Simulation summary

| Compound | Symmetry | System | Theory | Volume per atom [A^3/atom] | observed |
|---|---|---|---|---|---|
| barium yttrium indium selenide (Ba₂YInSe₅) | Cmc2₁ | (001) in-plane biaxial strain of -0.5% | PET-MAD-S 1.6 (machine-learned potential) | 30.2 | unstrained Ba2YInSe5 (Cmc21): volume = 29.37 Å³/atom (153 K, diffraction) |
| CuGaO2 | I4mm | at 16 GPa | r²SCAN+D3(BJ) | 10.4 | CuGaO2 (R-3m) at ambient pressure: volume = 11.32 Å³/atom (diffraction) |
| PbCd₂SeTe₂ | Imm2 | 2 GPa | LDA | 33.4 | - |
| intermetallic TiNbCu₄ | F4̄3m | (001) in-plane biaxial strain of +2% | SevenNet-0 (machine-learned potential) | 13.6 | - |